DFT results

compound, symmetry, case, theory, computed band gap [eV], expt.
alpha-SnSe, -, "sheet, 1L", r²SCAN+rVV10, 1.14, "SnSe (alpha phase, Pnma): band gap = 1.4 eV (few layers, film, 6 layers, 4.2 K, scanning tunneling spectroscopy)"
ScInSi2O7, #5, -, HSE, 5.50, -